Simulation summary

In3Al2As5 (space group #160) (ε_[0001] = +1.5%, uniaxial) was studied in MACE-MPA-0 (machine-learned potential), where its energy relative to the unstrained cell equals 1.691 meV/atom and its uniaxial stress, positive in tension equals 1.336 GPa.

Within BEEF-vdW, AgZr6Al (space group #123) is found to have an energy of formation of -0.14 eV per atom.

BaAuZnIn (space group #160) was studied in PET-OMAD-S (machine-learned potential), where its lowest optical phonon at the zone centre (negative if imaginary) equals 59.55 cm⁻¹.

Heusler MnCo2Si (space group #225) (biaxially strained by -1% in the (001) plane) was studied in DFT-HSE06, where its theoretical band gap equals 0.00 eV. In experiments on unstrained MnCo2Si (full-Heusler, Fm-3m), the band gap is 0 eV (metallic, no gap).

black orthorhombic cesium lead iodide (ε_[100] = -1.6%, uniaxial) was studied in DFT-r2SCAN, where its volume equals 46.4 Å³ per atom. Experiment gives unstrained CsPbI3 (Pnma) a volume of 44.51 Å³/atom (295 K, diffraction).

MgPd3Co2 (space group #164) was studied in PET-OMat-S (machine-learned potential) (remark: doubtful: the cell is unstable against strain in DFT), where its elastic constant C11 equals 201.1 GPa, its elastic constant C12 equals 119.0 GPa, its elastic constant C13 equals 72.65 GPa, its elastic constant C33 equals 238.6 GPa and its elastic constant C44 equals 11.06 GPa.

Within PET-OMAD-S (machine-learned potential), Sn4SSe2Te (space group #160) is found to have a lowest optical phonon at the zone centre (negative if imaginary) of 25.47 cm⁻¹.

YSc2InN4 (space group #25) (biaxially strained by -1% in the (010) plane) was studied in SCAN0, where its theoretical smallest direct gap equals 2.881 eV.

Within rSCAN, B4N2PAs (space group P3m1) (at 12 GPa) is found to have a density of states within about 0.2 eV of the Fermi level of 0.067 states/eV per atom.

SnGe6C (space group #6) was studied in DFT-HSE06, where its volume equals 21.0 Å³ per atom.

Within DFT-r2SCAN, MgCuAl4 (space group #12) (in the unit cell of MgAgAl4) is found to have a density of states within about 0.2 eV of the Fermi level of 0.366 states/eV per atom.

Within DFT-HSE06, YScAu2Ge2 (space group #156) is found to have a bulk modulus of 107 GPa.

Within r2SCAN+rVV10, Hf2Nb2N3 (space group #139) is found to have a density of states within about 0.2 eV of the Fermi level of 0.412 states/eV per atom.

Within r2SCAN+D3(BJ), HfPt2SSe5 (space group #156) (remark: without LO-TO splitting) is found to have a top optical phonon of 318 cm⁻¹.

Within mBJ, CsCuSe (space group P21/m) is found to have a theoretical band gap of 2.26 eV.

α-tin (uniaxial ε_[001] = +1.6%, ε⊥ = 0) was studied in DFT-r2SCAN, where its mean distance to the nearest neighbour equals 2.859 Å, its shortest distance from Sn to its first shell of neighbours equals 2.859 Å and its longest distance from Sn to its first shell of neighbours equals 2.859 Å.